Task: estimate the DFT (PBE) result for ordered Hf₀.₂₅Ti₀.₇₅Si (Pmmm) (biaxially strained by +1.5% in the (010) plane).
Answer: a 3.752 Å, cell length b 4.274 Å, lattice parameter c 7.759 Å, mass density 5.797 g/cm³, mean distance to the closest neighbouring atom 2.679 Å and min. Ti–1NN distance 2.651 Å

Q: What does DFT (PBEsol) give for Al₃Ga₂InN₆ (P3m1)?
A: The a is 3.198 Å, the lattice parameter c is 15.65 Å, the mass density is 5.021 g/cm³, the mean distance to the closest neighbouring atom is 1.925 Å, the min. N–1NN distance is 1.873 Å and the longest N–X distance (X = first-shell neighbor) is 2.174 Å.

Task: estimate the DFT (PBEsol) result for Hf4TiCN4 (R3m).
Answer: a 3.165 Å, lattice parameter c 38.48 Å, mass density 12.38 g/cm³ and mean distance to the closest neighbouring atom 2.220 Å

Q: What does DFT (PBE) give for NdLa (R-3m) (-0.75% biaxial strain in the (0001) plane)?
A: The a is 3.654 Å, the lattice parameter c is 18.20 Å, the mass density is 6.701 g/cm³, the mean distance to the closest neighbouring atom is 3.654 Å, the min. La–1NN distance is 3.654 Å and the longest La–X distance (X = first-shell neighbor) is 3.695 Å.

Q: What does DFT (PBEsol) give for zinc-blende HgTe?
A: The a is 6.513 Å, the mass density is 7.889 g/cm³ and the mean distance to the closest neighbouring atom is 2.820 Å.
Measurements on it find a = 6.429 Å (sphalerite, 298 K) and a density of 8.17 g/cm³.

Task: estimate the DFT (PBE) result for O₃ScY (P2/m) (biaxially strained by +1% in the (001) plane).
Answer: a 5.860 Å, cell length b 3.623 Å, lattice parameter c 6.008 Å, mass density 4.739 g/cm³, mean distance to the closest neighbouring atom 2.144 Å and min. O–1NN distance 2.031 Å
In the lab, unstrained O3ScY (perovskite, Pnma) shows a density of 4.931 g/cm³ (from unit-cell volume).

Task: estimate the DFT-LDA result for α-O₃W (P4/nmm) (biaxially strained by -1.6% in the (001) plane).
Answer: a 5.220 Å, lattice parameter c 3.929 Å, mass density 7.190 g/cm³, mean distance to the closest neighbouring atom 1.812 Å, min. W–1NN distance 1.755 Å and longest W–X distance (X = first-shell neighbor) 2.174 Å
As measured, unstrained O3W (monoclinic, P21/c) has a density of 7.2 g/cm³. As measured, unstrained O3W (tetragonal, P4/nmm) has a = 5.25, c = 3.915 Å (above 700 °C).

Task: estimate the r2SCAN meta-GGA result for Co₃SiSn₃ (Cm) (biaxially strained by +1% in the (001) plane).
Answer: a 12.30 Å, cell length b 3.836 Å, lattice parameter c 5.311 Å, mass density 7.956 g/cm³, mean distance to the closest neighbouring atom 2.408 Å and min. Co–1NN distance 2.268 Å

Task: estimate the DFT (PBE) result for In4SbBi3 (Pmma).
Answer: a 7.068 Å, cell length b 7.061 Å, lattice parameter c 9.831 Å, mass density 8.177 g/cm³, mean distance to the closest neighbouring atom 3.114 Å and min. Sb–1NN distance 3.077 Å

Task: estimate the DFT (PBE) result for Lu2CaS4 (Fd-3m).
Answer: a 11.33 Å, mass density 4.737 g/cm³ and mean distance to the closest neighbouring atom 2.696 Å
Measurements on Lu2CaS4 (orthorhombic, Pnma) find a density of 5.41 g/cm³.

Task: estimate the DFT (PBE) result for Cd₄O₄PY (P4/mmm).
Answer: a 4.658 Å, lattice parameter c 7.803 Å, mass density 6.215 g/cm³, mean distance to the closest neighbouring atom 2.344 Å, min. O–1NN distance 2.237 Å and longest O–X distance (X = first-shell neighbor) 2.330 Å

Task: estimate the DFT (PBE) result for MoO₅W (I4mm) (P = 10 GPa).
Answer: a 5.245 Å, lattice parameter c 8.458 Å, mass density 5.135 g/cm³ and mean distance to the closest neighbouring atom 1.848 Å

Task: estimate the DFT (PBEsol) result for NH4CdCl3-type I₃PbRb.
Answer: a 10.28 Å, cell length b 4.726 Å, lattice parameter c 17.23 Å, mass density 5.346 g/cm³ and mean distance to the closest neighbouring atom 3.273 Å
Experiment gives it a = 10.259, b = 4.768, c = 17.358 Å (orthorhombic NH4CdCl3 type (delta), 300 K, Pnma setting, neutron powder diffraction, on the paper's own axes).

Task: estimate the DFT (PBEsol) result for ordered Pt₂Ge₀.₅Si₀.₅ (C2/m) (P = 6 GPa).
Answer: a 7.187 Å, cell length b 3.904 Å, lattice parameter c 7.208 Å, mass density 15.79 g/cm³, mean distance to the closest neighbouring atom 2.437 Å and min. Si–1NN distance 2.424 Å

Q: What does r2SCAN meta-GGA give for ScInN2 (R-3m)?
A: The a is 3.253 Å, the lattice parameter c is 31.61 Å, the mass density is 6.460 g/cm³ and the mean distance to the closest neighbouring atom is 2.282 Å.

Task: estimate the DFT (PBEsol) result for Cs₂F₆Sn (P3̄m1).
Answer: a 6.286 Å, lattice parameter c 4.998 Å, mass density 4.840 g/cm³ and mean distance to the closest neighbouring atom 2.239 Å

Task: estimate the DFT (PBEsol) result for Lu₂MgS₄ thiospinel (relaxed from I41/amd).
Answer: a 10.86 Å, mass density 5.212 g/cm³, mean distance to the closest neighbouring atom 2.518 Å and minimum nearest-neighbour distance for Mg 2.465 Å
As measured, it has a = 10.95 Å (spinel).

Q: What does DFT (PBE) give for As₂Co₈P₃Tb (Pmmn)?
A: The a is 3.579 Å, the cell length b is 10.53 Å and the lattice parameter c is 9.461 Å.

Task: estimate the r2SCAN meta-GGA result for Ag₂AuCu₂In₇ (P2) (P = 4 GPa).
Answer: a 5.259 Å, cell length b 9.465 Å, lattice parameter c 5.353 Å, mass density 9.509 g/cm³, mean distance to the closest neighbouring atom 2.753 Å and min. Au–1NN distance 2.790 Å

Task: estimate the DFT (PBEsol) result for As₄Mo₄PW (Cm).
Answer: a 14.39 Å, cell length b 3.292 Å, lattice parameter c 6.601 Å, mass density 9.604 g/cm³, mean distance to the closest neighbouring atom 2.488 Å and β (conventional cell) 96.59 degrees

Task: estimate the DFT (PBEsol) result for Cu₈NiPt₃ (Pmmm) (+0.75% axial strain in the [100] direction).
Answer: a 3.692 Å, cell length b 3.668 Å, lattice parameter c 10.95 Å, mass density 12.91 g/cm³, mean distance to the closest neighbouring atom 2.582 Å and min. Cu–1NN distance 2.568 Å

Task: estimate the PBE+U result for As₄Gd₃Pd₂Pt₅ (C2/m).
Answer: a 16.00 Å, cell length b 4.203 Å, lattice parameter c 9.372 Å and β (conventional cell) 123.7 degrees

Task: estimate the DFT (PBEsol) result for ordered Ge₀.₂₅Si₀.₇₅ (Fmm2) (-0.5% axial strain in the [001] direction).
Answer: a 3.887 Å, cell length b 9.476 Å, lattice parameter c 9.518 Å, mass density 2.972 g/cm³, mean distance to the closest neighbouring atom 2.364 Å and min. Ge–1NN distance 2.385 Å

Task: estimate the DFT (PBE) result for Fe13Co3 (P4/mmm).
Answer: a 5.694 Å, lattice parameter c 5.682 Å, mass density 8.137 g/cm³ and mean distance to the closest neighbouring atom 2.461 Å